Simulation summary

a (010)-oriented intermetallic CrCo$_5$ surface (space group Amm2) (thickness t = 7.4 Å) was studied in DFT (PBEsol) (remark: doubtful: the cells may be in different spin or electronic states, so their differences needn't come from the stated change), where its N(E) within ~0.2 eV of E$_F$ equals 1.299 states/eV per atom, its spin polarisation of the electronic states near the Fermi level equals -41.88 % and its largest atomic spin magnetic moment equals 2.789 μB.
Within DFT (PBEsol), a neutral Pt vacancy in RhPt2B (space group Pmmn) (32-atom cell, from the pure elements) is found to have an E$_f$ of 1.51 eV.
A neutral In-on-P antisite (next to 4 Ga) in InGa3P3Sb (space group Pm) (32-atom cell) was studied in HSE06 hybrid DFT, where its calculated gap between the highest occupied and lowest unoccupied levels equals 0.030 eV.
Within r²SCAN+SOC, a neutral missing Zr atom ($\mathrm{v_{Zr}}$) in hafnium zirconium carbide (HfZr$_4$C$_4$) (space group I4/m) (36-atom simulation cell, with respect to the elemental phases) (remark: doubtful: it includes the strain energy of another functional's geometry) is found to have an E$_f$ of 6.94 eV.
A neutral Ta interstitial ($\mathrm{Ta_{i}}$) in MoSSe$_3$Ta (space group P3m1) (48-atom simulation cell, with respect to the elemental phases) was studied in optB88-vdW (remark: doubtful: it includes the strain energy of another functional's geometry), where its E$_f$ equals 0.55 eV.
Within TM, a neutral Ru-on-Cr antisite defect ($\mathrm{Ru_{Cr}}$) in intermetallic CrRu$_3$ (space group Imm2) (36-atom supercell) is found to have a N(E) within ~0.4 eV of E$_F$ of 0.959 states/eV per atom.
Within HSE06 hybrid DFT, WO3 (space group P4/nmm) is found to have a calculated largest energy gap near the Fermi level of 1.723 eV and a calculated gap between the highest occupied and lowest unoccupied levels of 1.723 eV. Measurements on WO3 (phase not stated) find a band gap of 2.7 eV (indirect, approximate).
a (010)-oriented intermetallic MgY$_3$Ir$_3$Zn$_2$ surface (space group Amm2) (thickness t = 18.3 Å) was studied in HSE12s (remark: doubtful: it includes the strain energy of another functional's geometry), where its surface formation energy equals 1.41 J/m^2.
Within DFT (PBEsol), Ba$_2$BiLi$_2$Sb (space group P-6m2) (remark: without LO-TO splitting) is found to have a highest-frequency Γ mode without LO–TO splitting of 331 cm^-1.
Within EAM (force field), intermetallic Co$_3$Ag (space group Pmmn) is found to have a polycrystalline shear modulus in the Voigt-Reuss-Hill approximation of 44.45 GPa, a VRH-averaged elastic modulus E of 122.0 GPa, a ν (Hill average) of 0.372, a longitudinal acoustic velocity (polycrystalline average) of 4.860 km s⁻¹, a polycrystalline transverse sound velocity of 2.193 km s⁻¹ and a Θ$_D$ (elastic) of 314.9 K.
a (001)-oriented O$_6$Si$_2$Zr surface (space group C2/c) (thickness t = 7.6 Å) was studied in r²SCAN+rVV10, where its ionization energy equals 6.86 eV.
Ruddlesden–Popper Ca$_3$Mn$_2$O$_7$ (space group Cmc2$_1$) was studied in DFT (PBEsol) (remark: not the ground state), where its calculated largest energy gap near the Fermi level equals 0.607 eV and its calculated gap between the highest occupied and lowest unoccupied levels equals 0.607 eV. When Ca3Mn2O7 (Cmc21) is measured, the band gap is 1.29 eV (polycrystal, 295 K, diffuse reflectance).
A neutral missing O atom ($\mathrm{v_{O}}$) in calcium lanthanum oxide (CaLa$_2$O$_4$) (space group Fd-3m) (28-atom supercell) was studied in HSE06 hybrid DFT, where its calculated largest energy gap near the Fermi level equals 3.719 eV and its calculated gap between the highest occupied and lowest unoccupied levels equals 1.077 eV.
Within r2SCAN meta-GGA, a substitutional Cd impurity at the Al site ($\mathrm{Cd_{Al}}$) in AlGdO$_3$ perovskite (space group Pnma) (Cd doping level: 12.5%) is found to have a net spin magnetisation per cell of 55 μB and a largest atomic spin magnetic moment of 6.755 μB.
The (010) surface of Cs2TlAs (space group P21/m) (7.5 Å film) was studied in HSE06 hybrid DFT, where its mean nearest-neighbour (NN) spacing equals 3.206 Å, its vertical distance between the film's topmost and bottommost nuclei equals 5.612 Å and its smallest interatomic separation equals 2.693 Å.
The (10-10) facet of cesium calcium cadmium iodide (Cs$_2$CaCdI$_6$) (space group P-3m1) (thickness t = 7.1 Å) was studied in r2SCAN meta-GGA, where its ionization energy equals 5.74 eV.